{"formula": "SrSnSe2 (strontium tin selenide)", "sg": "Pmc21", "xc": "MACE-MPA-0 (machine-learned potential)", "mean atomic volume [A^3/atom]": 30.2}
{"formula": "C10H14MgN4O8", "sg": "P-1", "case": "at 2 GPa", "experimental value": "C10H14MgN4O8 (P-1) at ambient pressure: volume = 9.69 Å³/atom (293 K, diffraction)", "xc": "HSE06+D3", "mean atomic volume [A^3/atom]": 8.5}
{"formula": "Ti3Nb2V2N7 (titanium niobium vanadium nitride)", "sg": "R3m", "case": "at 10 GPa", "xc": "r²SCAN", "mean atomic volume [A^3/atom]": 9.3}
{"formula": "Cr3S4 (chromium sulfide)", "sg": "R-3", "case": "at 4 GPa", "experimental value": "Cr3S4 (C2/m) at ambient pressure: volume = 15.71 Å³/atom (diffraction)", "xc": "GGA-PBEsol", "mean atomic volume [A^3/atom]": 14.8}
{"formula": "Ca4PtAg", "sg": "C2/c", "case": "+0.8% biaxial strain in the (001) plane", "xc": "r²SCAN", "mean atomic volume [A^3/atom]": 30.3}
{"formula": "Al2NP", "sg": "Cm", "xc": "GGA-PBEsol", "mean atomic volume [A^3/atom]": 14.7}
{"formula": "Cu-Ag-Ni-Al compound CuAgNi2Al2", "sg": "Amm2", "xc": "r²SCAN", "mean atomic volume [A^3/atom]": 12.8}
{"formula": "CoPtNi2Si4 (cobalt platinum nickel silicide)", "sg": "I4mm", "xc": "HSE06", "mean atomic volume [A^3/atom]": 11.9}
{"formula": "Mg-Ta-Pt compound MgTaPt2", "sg": "Fm-3m", "xc": "GGA-PBEsol", "mean atomic volume [A^3/atom]": 16.1}
{"formula": "Ir-Co compound Ir3Co4", "sg": "R3m", "case": "-1% uniaxial strain along [1-100]", "xc": "PET-OMat-S (machine-learned potential)", "mean atomic volume [A^3/atom]": 12.7}
{"formula": "TaW4MoN6", "sg": "P-6m2", "case": "+3% biaxial strain in the (11-20) plane", "xc": "GGA-PBEsol", "mean atomic volume [A^3/atom]": 10.6}
{"formula": "MgCo2B2 (magnesium cobalt boride)", "sg": "I4/mmm", "xc": "HSE12s", "mean atomic volume [A^3/atom]": 9.5}